DFT results

According to PBEsol, BaCuGaP₂ (I4̄m2) has a lattice parameter a of 3.904 angstrom and a lattice parameter c of 13.06 angstrom.
According to PBEsol, the point defect Al_Si (site 2 of 2) in SnSi₃Ge₄ (Pmm2) (1 of 12 replaced) has a lattice parameter a of 4.020 angstrom, a cell length b of 8.044 angstrom, a lattice parameter c of 5.721 angstrom, an average of the 4 shortest interatomic distances from the doping site of 2.457 angstrom and a ΔV_atom/V_atom of 0.622 %.
At the PBEsol level, Fe₃NiB₄ (Pm) shows a lattice parameter a of 3.952 angstrom, a cell length b of 2.947 angstrom, a lattice parameter c of 5.295 angstrom and a β (conventional cell) of 90.68 deg.
At the PBE level, the point defect Pb_Hf in HfZrCN (R3m) (1 of 7 replaced) shows a lattice parameter a of 3.312 angstrom, a lattice parameter c of 16.15 angstrom, an average of the 6 shortest interatomic distances from the doping site of 2.509 angstrom and a ΔV_atom/V_atom of 3.058 %.
At the PBE level, the point defect Si_B in CdB₂ZrO₆ (R3̄) (1 of 8 replaced) shows a lattice parameter a of 5.017 angstrom, a lattice parameter c of 15.89 angstrom, an average of the 3 shortest interatomic distances from the doping site of 1.648 angstrom and a ΔV_atom/V_atom of 1.759 %.
At the PBE level, KSn₃P₃ (Pnma) shows a lattice parameter a of 10.36 angstrom, a cell length b of 4.006 angstrom, a lattice parameter c of 19.88 angstrom, a density ρ of 3.932 g/cm^3, a mean NN distance of 2.680 angstrom and an average bond length from Sn to its 3 closest atoms of 2.640 angstrom.
At the PBE+D3(BJ) level, the point defect I_S in Hf₂SSeTe₂ (P3m1) (1 of 4 replaced) shows a lattice parameter a of 3.716 angstrom, a lattice parameter c of 13.49 angstrom, an average of the 3 shortest interatomic distances from the doping site of 2.978 angstrom and a ΔV_atom/V_atom of 3.767 %.
According to PBEsol, pyrite-type PtBi₂ (Pa3̄) has a lattice parameter a of 6.715 angstrom, a density ρ of 13.45 g/cm^3, a mean NN distance of 2.774 angstrom and a closest atom–atom distance of 2.774 angstrom. In experiments on it, a = 6.683 Å (α, cubic, powder, X-ray diffraction) and the density is 13.526 g/cm³ (pyrite, 298 K).
According to PBEsol, PdNiSi2 (Pmc21) has a lattice parameter a of 3.372 angstrom, a cell length b of 5.842 angstrom, a lattice parameter c of 5.348 angstrom, a density ρ of 6.976 g/cm^3, a mean NN distance of 2.327 angstrom and a closest atom–atom distance of 2.304 angstrom.
According to PBE, BaSrTi₂O₆ (P4mm) has a lattice parameter a of 3.967 angstrom and a lattice parameter c of 8.195 angstrom.
According to PBE, N substituting for O (next to 1 W) in WMoO6 (P4mm) (8.33% N) has a lattice parameter a of 5.350 angstrom, a lattice parameter c of 4.050 angstrom, an average nearest-neighbor distance at the doped site of 1.812 angstrom and a ΔV_atom/V_atom of 0.282 %.
At the PBE level, SrAl2Si2 (P-3m1) shows a lattice parameter a of 4.209 angstrom, a lattice parameter c of 7.446 angstrom, a density ρ of 2.875 g/cm^3, a mean NN distance of 2.667 angstrom and a closest atom–atom distance of 2.538 angstrom. Measurements on SrAl2Si2 (P-3m1) find a = 4.19, c = 7.429 Å (trigonal CaAl2Si2-type, powder XRD).
At the PBE level, the point defect Ta_Ti in TiCuAl₄ (P4/nmm) (1 of 4 replaced) shows a lattice parameter a of 4.017 angstrom, a lattice parameter c of 13.57 angstrom, an average of the 8 shortest interatomic distances from the doping site of 2.750 angstrom and a ΔV_atom/V_atom of -0.030 %.
According to PBEsol, the point defect N_O in CdGa₂O₄ spinel (x_N = 12.5%) has a lattice parameter a of 8.659 angstrom, an average of the 4 shortest interatomic distances from the doping site of 2.031 angstrom and a ΔV_atom/V_atom of 0.773 %.
According to r²SCAN+rVV10, TaMoSe₄ (Cm) has a lattice parameter a of 12.95 angstrom, a cell length b of 3.388 angstrom, a lattice parameter c of 5.880 angstrom, a density ρ of 7.716 g/cm^3, a mean NN distance of 2.551 angstrom and a β (conventional cell) of 98.68 deg.
At the PBE+D3(BJ) level, InSb₃Te₆ (Cm) shows a lattice parameter a of 19.97 angstrom, a cell length b of 4.280 angstrom, a lattice parameter c of 7.348 angstrom, a density ρ of 6.646 g/cm^3, a mean NN distance of 2.999 angstrom and a β (conventional cell) of 97.65 deg.
According to PBE, ZrO2 (Ccce) (under +1.5% of biaxial strain in the (110) plane) has a lattice parameter a of 5.089 angstrom, a cell length b of 5.200 angstrom and a lattice parameter c of 5.359 angstrom.
At the PBE level, the point defect Ga_Si in zinc-blende SiGe (F4̄3m) (1 of 16 replaced) shows a lattice parameter a of 5.606 angstrom, an average of the 4 shortest interatomic distances from the doping site of 2.454 angstrom and a ΔV_atom/V_atom of 0.476 %.
According to PBEsol, the point defect Se_S in Sr₃Sc₂Cu₂O₅S₂ (I4/mmm) (1 of 4 replaced) has a lattice parameter a of 4.054 angstrom, a lattice parameter c of 25.74 angstrom, an average of the 4 shortest interatomic distances from the doping site of 2.533 angstrom and a ΔV_atom/V_atom of 1.355 %.
At the r²SCAN level, HfSiC₂ (P3m1) shows a lattice parameter a of 3.364 angstrom and a lattice parameter c of 5.352 angstrom.
According to PBEsol, Sb₄Se₃Te₃ (C2/m) has a lattice parameter a of 20.03 angstrom, a cell length b of 4.139 angstrom, a lattice parameter c of 7.120 angstrom, a density ρ of 6.258 g/cm^3, a mean NN distance of 2.871 angstrom and a β (conventional cell) of 95.67 deg.
According to PBE, CaZrSi₂ (Amm2) has a lattice parameter a of 3.757 angstrom, a cell length b of 4.095 angstrom, a lattice parameter c of 10.45 angstrom, a density ρ of 3.875 g/cm^3, a mean NN distance of 2.645 angstrom and a closest atom–atom distance of 2.458 angstrom.
At the PBEsol level, Na2TaNbO6 (R-3) shows a lattice parameter a of 5.498 angstrom, a lattice parameter c of 13.59 angstrom, a density ρ of 5.822 g/cm^3, a mean NN distance of 2.064 angstrom and a closest atom–atom distance of 1.979 angstrom.
According to PBE, the point defect Ag_Cu in CoCuSi₄ (R3̄m) (1 of 4 replaced) has a lattice parameter a of 3.881 angstrom, a lattice parameter c of 19.58 angstrom, an average of the 8 shortest interatomic distances from the doping site of 2.559 angstrom and a ΔV_atom/V_atom of 3.214 %.